Calculated properties

1. monoclinic ordered Ge₀.₃₇₅Sn₀.₃₇₅Si₀.₂₅ (Cm), under biaxial strain of +1% in the (001) plane: r²SCAN volume 26.5 Å³ per atom
2. trigonal Nb₄Ta₃Mo₂ (P3̄m1), under 2 GPa pressure: r²SCAN volume 17.2 Å³ per atom
3. tetragonal TiW₅Al₂ (P4̄m2): EAM (force field) volume 17.0 Å³ per atom
4. MoNbSe2Te2 (P3m1): BEEF-vdW volume 24.8 Å³ per atom
5. monoclinic Na₂GaI₃ (C2/m), Immm ordered phase: MACE-MPA-0 (machine-learned potential) volume 36.0 Å³ per atom
6. monoclinic LiVPO₅ (C2/m): PET-OMat-S+D3(BJ) (machine-learned potential) volume 13.2 Å³ per atom
7. monoclinic Sr₂MgNbO₆ (C2/m): PBEsol volume 12.7 Å³ per atom
8. rhombohedral RbPrO₂ (R3̄m): PBEsol volume 18.1 Å³ per atom
9. rhombohedral Li₃PtPd₈ (R3̄m): PET-OMAD-S (machine-learned potential) volume 16.5 Å³ per atom
10. Sc2Ti3N4 (P-3m1): PBEsol volume 11.0 Å³ per atom
11. rhombohedral NiAg₂Mn₂O₆ (R3), under 4 GPa pressure: r²SCAN volume 11.1 Å³ per atom
12. fergusonite lutetium orthoniobate: PBEsol volume 11.7 Å³ per atom
13. rhombohedral Zr₃MoC₄ (R3̄m): r²SCAN volume 12.3 Å³ per atom
14. tetragonal carbon dioxide (P4₂/mnm): HSE06+D3 (remark: doubtful: two programs disagree under rVV10) volume 15.1 Å³ per atom; vs experiment: CO2 (Pa-3): volume = 14.82 Å³/atom (150 K, diffraction)
15. tetragonal AgIn₂Sb (P4/mmm): MACE-MPA-0 (machine-learned potential) volume 27.0 Å³ per atom
16. orthorhombic strontium tin oxide (Imma), under uniaxial strain of +1.2% in the [010] direction: r²SCAN volume 13.4 Å³ per atom; vs experiment: unstrained SrSnO3 (Pnma): volume = 13.13 Å³/atom (diffraction)
17. orthorhombic BaLaNS (Pca2₁): r²SCAN volume 28.3 Å³ per atom
18. orthorhombic MgSc₂SnN₄ (Pmm2): PBEsol volume 13.2 Å³ per atom
19. tetragonal SrMg₂InGe (I4mm): PET-OMAD-S (machine-learned potential) volume 24.9 Å³ per atom
20. rhombohedral Co₅Cu₃ (R3̄m): PBEsol volume 10.7 Å³ per atom
21. InAl4N2P3 (R3m), -1% biaxial strain in the (0001) plane: SevenNet-0+D3(BJ) (machine-learned potential) volume 16.7 Å³ per atom
22. monoclinic Au₂Co₂TeO₆ (C2/m), under biaxial strain of +4.5% in the (010) plane: CHGNet 0.3.0 (machine-learned potential) volume 15.1 Å³ per atom
23. monoclinic PtS₂F₂ (C2/m), under 3 GPa pressure: optB88-vdW volume 17.3 Å³ per atom
24. cubic neon (Im3̄m): r²SCAN+D3(BJ) (remark: doubtful: two programs disagree under rVV10) volume 17.7 Å³ per atom
25. tetragonal SrAgAsS₄ (I4̄): PBEsol (remark: doubtful: it relaxed to a cell whose proportions differ from the given one's by over 8%) volume 27.5 Å³ per atom
26. hcp cobalt metal (P6₃/mmc), under uniaxial strain of -1.6% in the [11̄00] direction: PBEsol volume 10.2 Å³ per atom; vs experiment: unstrained Co (P63/mmc): volume = 11.08 Å³/atom (diffraction)
27. monoclinic ordered In₀.₁₂₅Ga₀.₃₇₅Al₀.₅As (C2): PET-MAD-S 1.6 (machine-learned potential) volume 23.5 Å³ per atom
28. In3GaP4 (Amm2), +2.25% biaxial strain in the (001) plane: r²SCAN volume 24.8 Å³ per atom
29. monoclinic CuAgSbO₃ (Pc): HSE06 volume 13.6 Å³ per atom
30. monoclinic ordered Ta₀.₂₅Nb₀.₇₅As₀.₅P₀.₅ (C2), under biaxial strain of +1.5% in the (001) plane: PBEsol volume 16.7 Å³ per atom
31. rhombohedral Fe₄CoAl₂ (R3̄m): r²SCAN (remark: doubtful) volume 11.9 Å³ per atom
32. monoclinic Hg₅ZnS₄TeSe (Pm), under 2 GPa pressure: PBEsol volume 25.5 Å³ per atom